Computed values

DFT (LDA) run on Pb3Ge5 (space group P3m1) finished: N(E) within ~0.2 eV of EF = 0.326 states/eV per atom
DFT (r2SCAN) run on TiSnSr2O6 (space group Pmm2) (remark: doubtful: it includes the strain energy of another functional's geometry) finished: E_f = -2.98 eV atom⁻¹
DFT (r2SCAN) run on PtCo2Fe3 (space group P-3m1) finished: net magnetization = 2.22 μ_B/atom
DFT-PBEsol run on layered perovskite Sr2MoO4 (space group I4/mmm), -1.5% biaxial strain in the (001) plane finished: N(E) within ~0.2 eV of EF = 0.291 states/eV per atom, E_strained − E_unstrained = 7.419 meV atom⁻¹, ⟨σ∥⟩ (tension positive) = -5.756 GPa
MACE-MPA-0 (machine-learned potential) run on Ge2HfTiO6 (space group P4/mmm) (remark: without LO-TO splitting) finished: top zone-centre optical mode = 775 1/cm
EAM (force field) run on hcp Ag, +1.5% (11-20) biaxial strain finished: volume = 17.5 Å3/atom; vs measured: unstrained Ag (P63/mmc): volume 17.81 Å³/atom (diffraction)
PBE+SOC run on TaGe (space group I-4m2) finished: E_f = 0.29 eV atom⁻¹
vdW-DF run on PdNiSn2 (space group Pmn21) finished: calculated band gap = 0.00 eV